According to MACE-MPA-0+D3(BJ) (machine-learned potential), Bi₂Ba₂O₅ (space group P2₁/c, No. 14) has a lowest zone-centre optic mode frequency (negative when imaginary) of 43.49 cm^-1.

At the optB88-vdW level, Y6CoO12 (space group R-3) (on the lattice of Sc6CoO12) shows an electronic DOS in a window of about ±0.4 eV centered on the Fermi energy of 0.484 states/eV per atom, a spin polarization P close to the Fermi level of -52.74 % and a largest on-site spin moment of 1.311 μB.

According to DFT-LDA, Ni₂ScSi₂ (space group I4/mmm, No. 139) has an electronic DOS in a window of about ±0.2 eV centered on the Fermi energy of 0.688 states/eV per atom.

At the GGA-PBEsol level, Mn₃MgSe₂Te₂ (space group P3m1, No. 156) (pressure: 8 GPa) shows a magnetic moment of 1.14 Bohr magnetons per atom.

At the SevenNet-0 (machine-learned potential) level, Cu₂Mo (space group I4/mmm, No. 139) shows a ΔH_f of 0.20 eV atom⁻¹.

According to HSE06+D3, Al₂Cd₂S₂Se₃ (space group P3̄m1, No. 164) (lattice fixed to that of Mg₂Al₂S₂Se₃) has a calculated lowest direct bandgap of 1.828 eV.

At the GGA-PBEsol level, Ni₃IrTi₂ (space group R3̄m, No. 166) (remark: without LO-TO splitting) shows a highest-frequency Γ mode without LO–TO splitting of 406 cm^-1.

At the MGGAC level, Pb₂Na₂S₃ (space group C2/m, No. 12) shows a calculated bandgap of 1.74 eV.

At the rVV10 level, HfH2SeS (space group C2/m) (remark: doubtful) shows an electron effective mass m* of 0.50 m0.

According to r²SCAN, Zn₂AlMo₃V₆ (space group Immm, No. 71) has an electronic DOS in a window of about ±0.4 eV centered on the Fermi energy of 0.938 states/eV per atom, a Voigt–Reuss–Hill shear modulus of 49.58 GPa, a Young's modulus E in the Hill approximation of 137.1 GPa, an ω_max(Γ) of the simulation cell of 370.6 cm^-1, an excess enthalpy over a mechanical mixture of Fm3̄m V₂MoAl and Fm3̄m V₂MoZn of -1.222 meV per atom and a Poisson's ratio ν_H in the Hill approximation of 0.382.

At the DFT-LDA level, 3R-WS₂ (space group R3m, No. 160) (+3.6% [112̄0]/[11̄00] shear strain) (remark: without LO-TO splitting) shows a highest-frequency Γ mode without LO–TO splitting of 437 cm^-1. Experimentally, WS2 (P63/mmc) has a highest zone-centre phonon of 438 cm⁻¹ (at 300 K, by infrared reflectance, on a pressed pellet).

According to PET-OMat-S (machine-learned potential), BiInK₂I₄Br₂ (space group P1, No. 1) has a V/N of 46.2 A^3/atom.

At the r²SCAN level, ordered Hf₀.₅Zr₀.₅B₂ (space group P6/mmm, No. 191) (lattice fixed to that of HfTaB₄) shows an electronic DOS in a window of about ±0.2 eV centered on the Fermi energy of 0.089 states/eV per atom.

According to Tersoff (force field), β-BeO (+1.5% [100] uniaxial strain) has a ΔE vs. the undeformed cell of 2.068 meV per atom and an axial stress under uniaxial loading (tensile positive) of 5.442 GPa.

At the DFT-LDA level, SnRhIrTi (space group I4̄m2, No. 119) (remark: doubtful: the average over energy may be far from the value at the Fermi level itself, and can even change the other way) shows an electronic DOS in a window of about ±0.2 eV centered on the Fermi energy of 0.521 states/eV per atom and an average Fermi velocity of 2.399 10⁵ m/s.

According to r²SCAN-L, CuPSe (space group Pmn2₁, No. 31) has a ΔH_f of -0.03 eV atom⁻¹.

According to TM, Ti2GaN (space group R-3m) has an electronic DOS in a window of about ±0.2 eV centered on the Fermi energy of 0.403 states/eV per atom and an average Fermi velocity of 3.529 10⁵ m/s.

At the r²SCAN level, CsCl-type AlRu shows an electron-phonon coupling constant λ of 0.382 and an average distance an electron travels between collisions at room temperature of 8.887 nm.

At the r²SCAN level, ordered Ga₀.₄Al₀.₆As₀.₆Sb₀.₄ (space group Imm2, No. 44) shows a ΔH_f of -0.40 eV atom⁻¹.

According to r²SCAN+D4, KAgO2 (space group C2/c) (+0.5% biaxial strain in the (001) plane) has a calculated lowest direct bandgap of 1.838 eV.

According to r²SCAN, HgCu₂Br₂ClI (space group P1, No. 1) has a V/N of 28.4 A^3/atom.

According to HSE, PtLa₂Te (space group R3̄m, No. 166) (remark: without LO-TO splitting) has a highest-frequency Γ mode without LO–TO splitting of 142 cm^-1.

At the HSE level, ScAl3C3 (space group P63/mmc) shows a calculated lowest direct bandgap of 2.313 eV.

At the GGA-PBEsol level, pyrochlore Lu2V2O7 (space group Fd-3m) (-2.4% uniaxial strain along [110]) shows a lowest zone-centre optic mode frequency (negative when imaginary) of -323.6 cm^-1.